hexagonal CdWN₂ (space group P6₃mc), at the lattice parameters of ZnWN₂
functional: PBEsol
density of states within about 0.2 eV of the Fermi level: 0.066 states/eV per atom

TiRuPtAl (space group F-43m)
functional: HSE06
density of states within about 0.2 eV of the Fermi level: 0.626 states/eV per atom
mean Fermi velocity: 4.285 10⁵ m/s

rhombohedral Si₉C (space group R3m)
functional: vdW-DF3-opt1
density of states within about 0.2 eV of the Fermi level: 0.056 states/eV per atom

Y2PdTe (space group R3m)
functional: rev-vdW-DF2
density of states within about 0.2 eV of the Fermi level: 0.394 states/eV per atom
mean Fermi velocity: 3.178 10⁵ m/s

hcp Ni
functional: HSE06
remark: doubtful: the run may have ended in a false, metastable or unconverged electronic or spin state
density of states within about 0.2 eV of the Fermi level: 0.356 states/eV per atom
spin polarisation near the Fermi level: -31.83 %
largest spin moment on one atom: 0.950 μB
measured: Ni (Fm-3m): ordered moment = 0.62 μB (for Ni, neutron scattering)

Ca2GaAl (space group R3m)
functional: rVV10
density of states within about 0.2 eV of the Fermi level: 0.634 states/eV per atom
mean Fermi velocity: 3.783 10⁵ m/s

orthorhombic Ta₃B₄ (space group Immm)
functional: r2SCAN-L
density of states within about 0.2 eV of the Fermi level: 0.272 states/eV per atom

Mg2AgAl (space group P63/mmc)
functional: r2SCAN+SOC
density of states within about 0.2 eV of the Fermi level: 0.241 states/eV per atom

CrB-type CaSi, uniaxial ε_[100] = -3%, ε⊥ = 0
functional: r2SCAN
density of states within about 0.2 eV of the Fermi level: 0.387 states/eV per atom
mean Fermi velocity: 4.066 10⁵ m/s
Drude plasma energy (mean over directions): 2.969 eV
resistivity times mean free path, ρλ (mean over directions): 27.76 10⁻¹⁶ Ω m²
energy relative to the unstrained cell: 7.242 meV/atom
uniaxial stress, positive in tension: -3.325 GPa

tetragonal SrCuO₂, (001) in-plane biaxial strain of +0.8%
functional: optPBE-vdW
density of states within about 0.2 eV of the Fermi level: 0.195 states/eV per atom
mean Fermi velocity: 6.386 10⁵ m/s
energy relative to the unstrained cell: 1.601 meV/atom
mean in-plane stress, positive in tension: 2.513 GPa

YTa2Si2C (space group P4/mmm), on the lattice of YMo2Si2C
functional: rSCAN
density of states within about 0.2 eV of the Fermi level: 0.395 states/eV per atom

orthorhombic OsN₂ (space group Pnnm)
functional: HSEsol
density of states within about 0.2 eV of the Fermi level: 0.126 states/eV per atom

tetragonal Y₃RuNi₂ (space group P4/mmm)
functional: r2SCAN+rVV10
density of states within about 0.2 eV of the Fermi level: 0.531 states/eV per atom

CaZn2Si2 (space group P63/mmc)
functional: LDA
remark: doubtful
density of states within about 0.2 eV of the Fermi level: 0.440 states/eV per atom

orthorhombic Ni₂PdS₄ (space group Cmmm), at 6 gigapascals
functional: LDA
density of states within about 0.2 eV of the Fermi level: 0.572 states/eV per atom

tetragonal Sc₂ZnAl (space group P4/mmm), (110) in-plane biaxial strain of +2%
functional: PBEsol
density of states within about 0.2 eV of the Fermi level: 0.656 states/eV per atom
mean Fermi velocity: 3.429 10⁵ m/s
energy relative to the unstrained cell: 8.454 meV/atom
mean in-plane stress, positive in tension: 3.513 GPa

tetragonal MgAuZn₂Se₄ (space group I4̄2m), (001) in-plane biaxial strain of +2.4%
functional: BLYP
density of states within about 0.2 eV of the Fermi level: 0.824 states/eV per atom
energy relative to the unstrained cell: 4.343 meV/atom
mean in-plane stress, positive in tension: 0.851 GPa

cubic NaIr₂ (space group Fd3̄m), at the lattice parameters of NaPt₂
functional: HSE06
density of states within about 0.2 eV of the Fermi level: 0.638 states/eV per atom

cubic HfCo₃B (space group Pm3̄m)
functional: HSE06
remark: doubtful: the average over energy may be far from the value at the Fermi level itself, and can even change the other way
density of states within about 0.2 eV of the Fermi level: 0.094 states/eV per atom

tetragonal AlYPd₂ (space group P4/mmm)
functional: r2SCAN+rVV10
remark: doubtful
density of states within about 0.2 eV of the Fermi level: 0.450 states/eV per atom
mean Fermi velocity: 5.809 10⁵ m/s

PtIr2Cu (space group P4/mmm)
functional: HSE06
remark: doubtful
density of states within about 0.2 eV of the Fermi level: 0.672 states/eV per atom
mean Fermi velocity: 5.279 10⁵ m/s

orthorhombic WMoSiN (space group Pmm2)
functional: optB88-vdW
density of states within about 0.2 eV of the Fermi level: 0.415 states/eV per atom
mean Fermi velocity: 3.750 10⁵ m/s

cubic La₆Al₂O (space group Fm3̄m), -0.75% [110] uniaxial strain
functional: HSE06
density of states within about 0.2 eV of the Fermi level: 0.710 states/eV per atom
energy relative to the unstrained cell: 0.355 meV/atom
uniaxial stress, positive in tension: -0.525 GPa

rhombohedral NbInO₂ (space group R3̄m), at the lattice parameters of VInO₂
functional: vdW-DF-C09
density of states within about 0.2 eV of the Fermi level: 0.457 states/eV per atom
mean Fermi velocity: 4.143 10⁵ m/s

hexagonal MgScAu₂Si₂ (space group P6̄m2)
functional: PBEsol
density of states within about 0.2 eV of the Fermi level: 0.329 states/eV per atom
shear modulus (Hill average): 59.16 GPa
Young's modulus (Hill average): 151.3 GPa
elastic constant C11: 225.8 GPa
elastic constant C12: 98.24 GPa
elastic constant C13: 66.58 GPa

hexagonal TaRuCo (space group P6₃/mmc), at 3 gigapascals
functional: LDA
density of states within about 0.2 eV of the Fermi level: 0.654 states/eV per atom

tetragonal Ta₂NbW₅ (space group P4̄m2)
functional: r2SCAN
density of states within about 0.2 eV of the Fermi level: 0.482 states/eV per atom

tetragonal ordered In₀.₅Al₀.₂₅Ga₀.₂₅S (space group I4̄2m)
functional: LDA
density of states within about 0.2 eV of the Fermi level: 0.058 states/eV per atom

orthorhombic W₃Rh₅ (space group Amm2)
functional: HSE06
remark: doubtful: the average over energy may be far from the value at the Fermi level itself, and can even change the other way
density of states within about 0.2 eV of the Fermi level: 0.584 states/eV per atom

Mo2RuNi (space group Cmmm)
functional: PBEsol+SOC
density of states within about 0.2 eV of the Fermi level: 0.799 states/eV per atom

cubic LaAl (space group Pm3̄m)
functional: rSCAN
density of states within about 0.2 eV of the Fermi level: 0.309 states/eV per atom
mean Fermi velocity: 5.259 10⁵ m/s

tetragonal HfZr₂Cu (space group P4/mmm), (001) in-plane biaxial strain of +1.6%
functional: r2SCAN
density of states within about 0.2 eV of the Fermi level: 0.876 states/eV per atom
mean Fermi velocity: 2.846 10⁵ m/s
energy relative to the unstrained cell: 4.628 meV/atom
mean in-plane stress, positive in tension: 2.067 GPa